rhombohedral InGa$_2$AlO$_6$ (R3, rhombohedral) / DFT (PBEsol) / c$_{13}$: 114.9 GPa / c$_{33}$: 307.9 GPa / c$_{44}$: 80.20 GPa / isotropic Poisson ratio (VRH): 0.300 / longitudinal sound velocity v$_l$ (polycrystalline): 7.242 km/s / transverse acoustic velocity v$_T$ in polycrystalline form: 3.872 km/s
rhombohedral ordered AlTe$_{0.5}$Se$_{0.5}$ (R3m, rhombohedral) / PBE+D3 / c$_{13}$: 11.36 GPa / c$_{33}$: 34.82 GPa / c$_{44}$: 8.09 GPa / isotropic Poisson ratio (VRH): 0.262
trigonal SrCa$_2$F$_6$ (P$\bar{3}$m1, trigonal) / DFT (PBE) / c$_{13}$: 49.73 GPa / c$_{33}$: 120.6 GPa / c$_{44}$: 42.66 GPa / isotropic Poisson ratio (VRH): 0.284 / longitudinal sound velocity v$_l$ (polycrystalline): 5.874 km/s / transverse acoustic velocity v$_T$ in polycrystalline form: 3.224 km/s
hexagonal Ru$_3$Ni (P$\bar{6}$m2, hexagonal) / DFT (r2SCAN) / c$_{13}$: 174.6 GPa / c$_{33}$: 544.4 GPa / c$_{44}$: 123.9 GPa / isotropic Poisson ratio (VRH): 0.283 / longitudinal sound velocity v$_l$ (polycrystalline): 6.567 km/s / transverse acoustic velocity v$_T$ in polycrystalline form: 3.614 km/s
tetragonal Ba$_2$Ca$_3$As$_2$O$_2$ (I4/mmm, tetragonal) / DFT (PBEsol) / c$_{13}$: 21.38 GPa / c$_{33}$: 70.91 GPa / c$_{44}$: 21.71 GPa / isotropic Poisson ratio (VRH): 0.248 / longitudinal sound velocity v$_l$ (polycrystalline): 4.448 km/s / transverse acoustic velocity v$_T$ in polycrystalline form: 2.574 km/s
IrCu (P-6m2) / DFT (PBE) / c$_{13}$: 128.1 GPa / c$_{33}$: 343.4 GPa / c$_{44}$: 51.92 GPa / isotropic Poisson ratio (VRH): 0.337 / longitudinal sound velocity v$_l$ (polycrystalline): 4.688 km/s / transverse acoustic velocity v$_T$ in polycrystalline form: 2.323 km/s
rhombohedral CuAlSSe (R3m, rhombohedral) / PBEsol+D3(BJ) / c$_{13}$: 37.51 GPa / c$_{33}$: 116.3 GPa / c$_{44}$: 17.41 GPa
trigonal CaMg$_2$As$_2$ (P$\bar{3}$m1, trigonal) / DFT (PBE) / c$_{13}$: 24.75 GPa / c$_{33}$: 85.76 GPa / c$_{44}$: 38.26 GPa / isotropic Poisson ratio (VRH): 0.211 / longitudinal sound velocity v$_l$ (polycrystalline): 5.418 km/s / transverse acoustic velocity v$_T$ in polycrystalline form: 3.278 km/s
D022 TiAl$_3$ / DFT (PBEsol) / c$_{13}$: 48.88 GPa / c$_{33}$: 227.3 GPa / c$_{44}$: 98.19 GPa / isotropic Poisson ratio (VRH): 0.176 / longitudinal sound velocity v$_l$ (polycrystalline): 8.262 km/s / transverse acoustic velocity v$_T$ in polycrystalline form: 5.180 km/s [experimental value: C13 45.5 GPa (tetragonal, single crystal), C33 217.5 GPa (tetragonal, single crystal), C44 92 GPa (tetragonal, single crystal), Poisson's ratio 0.196 (ultrasonic pulse echo)]
rhombohedral ordered AlP$_{0.5}$As$_{0.5}$ (R3m, rhombohedral) / DFT (PBE) / c$_{13}$: 37.35 GPa / c$_{33}$: 149.4 GPa / c$_{44}$: 38.17 GPa / isotropic Poisson ratio (VRH): 0.257 / H$_V$ (empirical estimate): 6.534 GPa / longitudinal sound velocity v$_l$ (polycrystalline): 6.647 km/s
SiSn (R-3m) / DFT (r2SCAN) / c$_{13}$: 35.66 GPa / c$_{33}$: 128.9 GPa / c$_{44}$: 30.24 GPa / isotropic Poisson ratio (VRH): 0.285 / H$_V$ (empirical estimate): 4.250 GPa / longitudinal sound velocity v$_l$ (polycrystalline): 4.564 km/s
chalcopyrite ZnGeP$_2$ (I$\bar{4}$2d, tetragonal) / DFT (r2SCAN) / c$_{13}$: 59.51 GPa / c$_{33}$: 135.5 GPa / c$_{44}$: 71.17 GPa / isotropic Poisson ratio (VRH): 0.231 / longitudinal sound velocity v$_l$ (polycrystalline): 6.158 km/s / transverse acoustic velocity v$_T$ in polycrystalline form: 3.643 km/s
tetragonal ordered In$_{0.5}$Sc$_{0.5}$N (P$\bar{4}$m2, tetragonal) / DFT (PBE) / c$_{13}$: 108.3 GPa / c$_{33}$: 153.1 GPa / c$_{44}$: 59.40 GPa
tetragonal HfGeN$_2$ (P4/mmm, tetragonal) / DFT (PBEsol) / c$_{13}$: 109.1 GPa / c$_{33}$: 391.7 GPa / c$_{44}$: 49.91 GPa / isotropic Poisson ratio (VRH): 0.317 / longitudinal sound velocity v$_l$ (polycrystalline): 5.630 km/s / transverse acoustic velocity v$_T$ in polycrystalline form: 2.912 km/s
rhombohedral SrMgS$_2$ (R$\bar{3}$m, rhombohedral) / DFT (PBE) / c$_{13}$: 36.16 GPa / c$_{33}$: 109.2 GPa / c$_{44}$: 37.05 GPa
rhombohedral CaZrSb$_2$ (R$\bar{3}$m, rhombohedral) / BLYP / c$_{13}$: 35.90 GPa / c$_{33}$: 78.39 GPa / c$_{44}$: 36.43 GPa / isotropic Poisson ratio (VRH): 0.261 / longitudinal sound velocity v$_l$ (polycrystalline): 4.124 km/s / transverse acoustic velocity v$_T$ in polycrystalline form: 2.345 km/s